Computed values

BaRhSi (P2<sub>1</sub>3, no. 198), -2% equibiaxial strain in (110)
functional: r2SCAN meta-GGA
atomic volume: 24.1 A^3/atom

Ti<sub>3</sub>Te<sub>4</sub> (R-3, no. 148)
functional: r2SCAN+D3(BJ)-ATM
atomic volume: 28.0 A^3/atom

pyrochlore bismuth stannate (Fd-3m, no. 227), -1% equibiaxial strain in (110)
functional: HSE06 hybrid DFT
atomic volume: 13.4 A^3/atom

ScInCr<sub>2</sub>O<sub>8</sub> (P-3m1, no. 164)
functional: optB88-vdW
atomic volume: 16.1 A^3/atom

CsLiOsO4 (I-4)
functional: HSE06 hybrid DFT
atomic volume: 21.8 A^3/atom

TaMoAsP (Imm2, no. 44)
functional: r2SCAN meta-GGA
atomic volume: 15.9 A^3/atom

Ti<sub>2</sub>ZrC (P6<sub>3</sub>/mmc, no. 194)
functional: PET-OMat-S (machine-learned potential)
atomic volume: 15.7 A^3/atom

SiSSe (Ima2, no. 46)
functional: optB88-vdW
atomic volume: 26.6 A^3/atom

Mg<sub>12</sub>Ag<sub>2</sub>AlGa (Cmmm, no. 65), -0.5% equibiaxial strain in (001)
functional: PET-OMat-S (machine-learned potential)
atomic volume: 20.9 A^3/atom

NbV<sub>4</sub>Rh<sub>5</sub> (P4/mmm, no. 123), +1.2% [100] uniaxial strain
functional: r2SCAN meta-GGA
atomic volume: 14.0 A^3/atom

Ni<sub>3</sub>Au<sub>2</sub>AgBi<sub>2</sub> (Amm2, no. 38)
functional: DFT (PBEsol)
atomic volume: 17.1 A^3/atom

Au3PSSe3 (Cm)
functional: MN15
atomic volume: 23.2 A^3/atom

Mg2C3 (Pnnm)
functional: r2SCAN meta-GGA
atomic volume: 12.5 A^3/atom

Ni<sub>2</sub>CuIn<sub>5</sub> (Imm2, no. 44), 8 GPa
functional: r2SCAN meta-GGA
atomic volume: 17.8 A^3/atom

C10H18Br2N4S2Sn (P-1), at 2 GPa
functional: r2SCAN+D3(BJ)
atomic volume: 9.9 A^3/atom
observed: C10H18Br2N4S2Sn (P-1) at ambient pressure: volume 11.75 Å³/atom (293 K, diffraction)

rocksalt tin selenide (Fm-3m, no. 225), +0.75% equibiaxial strain in (111)
functional: AM05
atomic volume: 27.2 A^3/atom
observed: unstrained SnSe (Fm-3m): volume 27.27 Å³/atom (diffraction)

Nb2WS2Se4 (P3m1)
functional: rev-vdW-DF2
atomic volume: 21.1 A^3/atom

CrRh<sub>2</sub>S<sub>4</sub> (Fd-3m, no. 227)
functional: PET-OMat-S (machine-learned potential)
atomic volume: 17.9 A^3/atom

TaTiCo<sub>3</sub>Cu (R3m, no. 160), +0.8% [0001] uniaxial strain
functional: HSE06 hybrid DFT
atomic volume: 12.4 A^3/atom

SrMnIrAs<sub>2</sub> (F222, no. 22)
functional: DFT (PBEsol)
atomic volume: 19.2 A^3/atom

SnMoTe<sub>4</sub> (Cm, no. 8)
functional: r2SCAN+rVV10
atomic volume: 28.6 A^3/atom

In<sub>3</sub>GaP<sub>3</sub>Sb (Cm, no. 8), +3% [010] uniaxial strain
functional: r2SCAN meta-GGA
atomic volume: 26.7 A^3/atom

Mg<sub>2</sub>Pb<sub>3</sub>S<sub>3</sub>Se<sub>2</sub> (R-3m, no. 166)
functional: r2SCAN meta-GGA
atomic volume: 24.1 A^3/atom

IrTe<sub>6</sub>Br<sub>3</sub> (R-3c, no. 167)
functional: rev-vdW-DF2
atomic volume: 31.1 A^3/atom

stannite Cu<sub>2</sub>CdSnTe<sub>4</sub>
functional: CHGNet 0.3.0 (machine-learned potential)
atomic volume: 31.2 A^3/atom

Ni<sub>3</sub>Fe (I4/mmm, no. 139)
functional: r2SCAN meta-GGA
atomic volume: 10.8 A^3/atom
observed: Ni3Fe (Pm-3m): volume 11.14 Å³/atom (diffraction)

W<sub>3</sub>CrO<sub>12</sub> (Cm, no. 8), 5 GPa
functional: r2SCAN meta-GGA
atomic volume: 13.3 A^3/atom

InP<sub>3</sub>N<sub>4</sub> (Cm, no. 8)
functional: DFT (PBEsol)
atomic volume: 13.4 A^3/atom

Cs<sub>5</sub>AgAs<sub>2</sub> (R-3m, no. 166)
functional: r2SCAN meta-GGA
atomic volume: 40.8 A^3/atom

AlGa<sub>3</sub>Sn<sub>4</sub>O<sub>14</sub> (P1, no. 1)
functional: SevenNet-0 (machine-learned potential)
atomic volume: 14.0 A^3/atom

CaPt6B2 (P6/mmm), at 4.5 GPa
functional: PBEsol+SOC
atomic volume: 15.7 A^3/atom

LaCoAl<sub>4</sub> (Cmcm, no. 63)
functional: r2SCAN meta-GGA
atomic volume: 18.3 A^3/atom
observed: LaCoAl4 (Pmma): volume 18.40 Å³/atom (diffraction)